Simulation summary

trigonal ordered Al₀.₂₅Ga₀.₇₅N (P3m1, no. 156) was studied in PBE0@PBE, where its calculated bandgap energy equals 4.3 eV. When Al0.25Ga0.75N (alloy, amorphous) is measured, the optical gap is 4.1 eV (film, from transmission cutoff near 300 nm, UV-visible transmission).
Within GLLB-SC, CoSbS (P213) (-1.5% uniaxial strain along [001]) is found to have a calculated bandgap energy of 0.8 eV. As measured, unstrained CoSbS (Pbca) has a band gap of 0.62 eV (single crystal, 10 K, absorption edge in optical conductivity).